Rh2PtCuAl4 (R-3m) by r2SCAN meta-GGA -> lowest optical phonon frequency at Γ (imaginary shown as negative) 85.88 cm-1
ZrAl2Ga (I4/mmm) by PET-OMAD-S (machine-learned potential) -> C44 75.95 GPa, Hill-averaged Poisson ratio 0.200, longitudinal wave speed cL in a polycrystal 6.202 km s⁻¹, shear sound speed (polycrystalline) 3.796 km s⁻¹, elastic-constant Debye temperature TD 483.3 K
Y2CuAl (P4/mmm) by DFT (PBEsol) -> bulk modulus B 72 GPa
Mg4LaY (F-43m), (110) plane strained biaxially by -1.5% by MS-PBEl -> cell volume per atom 27.0 Å3/atom
Ti2BP (P63/mmc) by revTPSS -> calculated energy band gap 0.00 eV
Co8RhPt (P4/m) by PET-OMat-S (machine-learned potential) -> shear sound speed (polycrystalline) 2.780 km s⁻¹, elastic-constant Debye temperature TD 404.0 K
Cu3BiSe4 (I-42m) by r²SCAN+rVV10 -> heat of formation -0.21 eV per atom
tetragonal BaO2 (I4/mmm), +0.75% uniaxial strain along [001] by r²SCAN+D3(BJ)-ATM (remark: without LO-TO splitting) -> highest-frequency Γ mode without LO–TO splitting 905 cm-1 [experimental value: unstrained BaO2 (I4/mmm): highest zone-centre phonon = 843 cm⁻¹ (powder, Raman)]
scrutinyite (PbO2) by DFT (PBEsol) -> lowest optical phonon frequency at Γ (imaginary shown as negative) 77.72 cm-1
delafossite AgInO2 (R-3m), (11-20) plane strained biaxially by -1.6% by HSE06 hybrid DFT -> calculated energy band gap 1.69 eV [experimental value: AgInO2 (R-3m): optical gap = 2.1 eV (from a Tauc plot, at an unstated temperature, by diffuse reflectance, on a powder)]
La2CrCoO6 (R-3) by DFT (PBEsol) (remark: doubtful) -> shear sound speed (polycrystalline) 3.430 km s⁻¹, elastic-constant Debye temperature TD 512.6 K
LuSc3O6 (R3) by DFT (PBEsol) -> cell volume per atom 11.9 Å3/atom
Ti2VMoN4 (P-6m2) by PET-OMAD-S (machine-learned potential) -> cell volume per atom 9.3 Å3/atom
YGaSe2 (Pm) by mBEEF (remark: doubtful: it includes the strain energy of another functional's geometry) -> heat of formation -1.31 eV per atom
GeHfO4 (P2_1/c) by WC -> effective mass of electrons 0.41 m0
AlSi3C3N (Pm), at the lattice parameters of GaSi3C3N by DFT-LDA -> calculated energy band gap 2.45 eV
Mg3Sc3Cu2 (P-62m) by MS-PBEl -> cell volume per atom 20.6 Å3/atom
Ni2AgSb (Fm-3m) by BEEF-vdW -> bulk modulus B 117 GPa
Ba4Tl3InBi4 (Cm) by PBEsol+D3(BJ) -> calculated energy band gap 0.68 eV
LuCuSi (P6_3mc), (0001) plane strained biaxially by +2% by LDA (VWN) -> D(E) averaged from about 0.2 eV below to about 0.2 eV above EF 0.173 states/eV per atom
AgNiP (F-43m) by DFT (PBEsol) -> lowest optical phonon frequency at Γ (imaginary shown as negative) 152.0 cm-1, electron-phonon mass enhancement parameter λ 0.549, electronic mean free path ℓ at room temperature 4.116 nm
MgCdB4 (Pmmm) by BEEF-vdW -> D(E) averaged from about 0.4 eV below to about 0.4 eV above EF 0.215 states/eV per atom, enthalpy of mixing ΔH_mix from the P6/mmm end members MgB2 and CdB2 23.43 meV/atom
Th2N2Se (P-3m1), uniaxial [1-100] strain of +1% by r2SCAN meta-GGA -> lowest optical phonon frequency at Γ (imaginary shown as negative) 96.99 cm-1, relative permittivity εr (electronic contribution, averaged over directions) 7.374, mean long-wavelength refractive index 2.715
Ti2FeIr2PdAl2 (P-4m2), (001) plane strained biaxially by +2% by AM05 -> D(E) averaged from about 0.2 eV below to about 0.2 eV above EF 0.530 states/eV per atom, spin polarisation near the Fermi level 40.36 %, maximum local spin moment 0.757 μ_B